DFT results

r²SCAN gives rhombohedral gallium aluminum oxide GaAlO<sub>3</sub> in R32, rhombohedral a lattice thermal conductivity along a at 300 K by the Boltzmann equation in r2SCAN of 14.28 W/(m K), a lattice thermal conductivity along b at 300 K by the Boltzmann equation in r2SCAN of 14.28 W/(m K), a lattice thermal conductivity along c at 300 K by the Boltzmann equation in r2SCAN of 15.73 W/(m K), a free path beyond which half of the heat is carried at 300 K by the Boltzmann equation in r2SCAN of 63.3 nm, a mean lattice thermal conductivity with one isotope of each element at 300 K by the Boltzmann equation in r2SCAN of 14.87 W/(m K) and a share of the heat-carrying phonons' scattering that is by four-phonon collisions at 300 K by the Boltzmann equation in r2SCAN of 3.0 %.
r²SCAN+rVV10 gives KSb2Se4 in P-1 a lattice thermal conductivity along a at 300 K by the Boltzmann equation in r2SCAN of 0.53 W/(m K), a lattice thermal conductivity along b at 300 K by the Boltzmann equation in r2SCAN of 0.83 W/(m K), a lattice thermal conductivity along c at 300 K by the Boltzmann equation in r2SCAN of 0.55 W/(m K), a free path beyond which half of the heat is carried at 300 K by the Boltzmann equation in r2SCAN of 9.7 nm, a mean lattice thermal conductivity with one isotope of each element at 300 K by the Boltzmann equation in r2SCAN of 0.63 W/(m K) and a share of the heat-carrying phonons' scattering that is by four-phonon collisions at 300 K by the Boltzmann equation in r2SCAN of 11.1 %.
r²SCAN predicts that tetragonal strontium copper oxide SrCu<sub>2</sub>O<sub>2</sub> in I4<sub>1</sub>/amd, tetragonal has a lattice thermal conductivity along a at 300 K by the Boltzmann equation in r2SCAN of 2.45 W/(m K), a lattice thermal conductivity along b at 300 K by the Boltzmann equation in r2SCAN of 2.45 W/(m K), a lattice thermal conductivity along c at 300 K by the Boltzmann equation in r2SCAN of 2.66 W/(m K), a free path beyond which half of the heat is carried at 300 K by the Boltzmann equation in r2SCAN of 9.2 nm, a mean lattice thermal conductivity with one isotope of each element at 300 K by the Boltzmann equation in r2SCAN of 2.53 W/(m K) and a share of the heat-carrying phonons' scattering that is by four-phonon collisions at 300 K by the Boltzmann equation in r2SCAN of 20.5 %.
r²SCAN gives tetragonal Mg<sub>2</sub>SeS in P-4m2, tetragonal a lattice thermal conductivity along a at 300 K by the Boltzmann equation in r2SCAN of 22.08 W/(m K), a lattice thermal conductivity along b at 300 K by the Boltzmann equation in r2SCAN of 22.08 W/(m K), a lattice thermal conductivity along c at 300 K by the Boltzmann equation in r2SCAN of 17.15 W/(m K), a free path beyond which half of the heat is carried at 300 K by the Boltzmann equation in r2SCAN of 100.9 nm, a mean lattice thermal conductivity with one isotope of each element at 300 K by the Boltzmann equation in r2SCAN of 21.88 W/(m K) and a share of the heat-carrying phonons' scattering that is by four-phonon collisions at 300 K by the Boltzmann equation in r2SCAN of 10.3 %.
r²SCAN predicts that trigonal lithium cadmium oxide Li<sub>2</sub>CdO<sub>2</sub> in P-3m1, trigonal has a lattice thermal conductivity along a at 300 K by the Boltzmann equation in r2SCAN of 7.22 W/(m K), a lattice thermal conductivity along b at 300 K by the Boltzmann equation in r2SCAN of 7.22 W/(m K), a lattice thermal conductivity along c at 300 K by the Boltzmann equation in r2SCAN of 5.49 W/(m K), a free path beyond which half of the heat is carried at 300 K by the Boltzmann equation in r2SCAN of 32.9 nm, a mean lattice thermal conductivity with one isotope of each element at 300 K by the Boltzmann equation in r2SCAN of 6.73 W/(m K) and a share of the heat-carrying phonons' scattering that is by four-phonon collisions at 300 K by the Boltzmann equation in r2SCAN of 6.6 %.
r²SCAN predicts that SrAl2O4 in P21/m has a lattice thermal conductivity along a at 300 K by the Boltzmann equation in r2SCAN of 20.57 W/(m K), a lattice thermal conductivity along b at 300 K by the Boltzmann equation in r2SCAN of 14.16 W/(m K), a lattice thermal conductivity along c at 300 K by the Boltzmann equation in r2SCAN of 10.25 W/(m K), a free path beyond which half of the heat is carried at 300 K by the Boltzmann equation in r2SCAN of 47.5 nm, a mean lattice thermal conductivity with one isotope of each element at 300 K by the Boltzmann equation in r2SCAN of 14.93 W/(m K) and a share of the heat-carrying phonons' scattering that is by four-phonon collisions at 300 K by the Boltzmann equation in r2SCAN of 3.0 %.
r²SCAN gives wakefieldite (YVO<sub>4</sub>) a lattice thermal conductivity along a at 300 K by the Boltzmann equation in r2SCAN of 8.05 W/(m K), a lattice thermal conductivity along b at 300 K by the Boltzmann equation in r2SCAN of 8.05 W/(m K), a lattice thermal conductivity along c at 300 K by the Boltzmann equation in r2SCAN of 11.48 W/(m K), a free path beyond which half of the heat is carried at 300 K by the Boltzmann equation in r2SCAN of 24.9 nm, a mean lattice thermal conductivity with one isotope of each element at 300 K by the Boltzmann equation in r2SCAN of 9.20 W/(m K) and a share of the heat-carrying phonons' scattering that is by four-phonon collisions at 300 K by the Boltzmann equation in r2SCAN of 8.2 %. Experimentally, YVO4 (I41/amd) has a thermal conductivity of 8.9 W/(m K) (in the basal plane, 295 K, quasi-one-dimensional flash method) and a thermal conductivity of 12.1 W/(m K) (along c, 295 K, quasi-one-dimensional flash method).
r²SCAN+rVV10 gives tetragonal sodium aluminum telluride NaAlTe<sub>2</sub> in I4/mcm, tetragonal a lattice thermal conductivity along a at 300 K by the Boltzmann equation in r2SCAN of 0.53 W/(m K), a lattice thermal conductivity along b at 300 K by the Boltzmann equation in r2SCAN of 0.53 W/(m K), a lattice thermal conductivity along c at 300 K by the Boltzmann equation in r2SCAN of 2.01 W/(m K), a free path beyond which half of the heat is carried at 300 K by the Boltzmann equation in r2SCAN of 5.1 nm, a mean lattice thermal conductivity with one isotope of each element at 300 K by the Boltzmann equation in r2SCAN of 1.03 W/(m K) and a share of the heat-carrying phonons' scattering that is by four-phonon collisions at 300 K by the Boltzmann equation in r2SCAN of 32.0 %.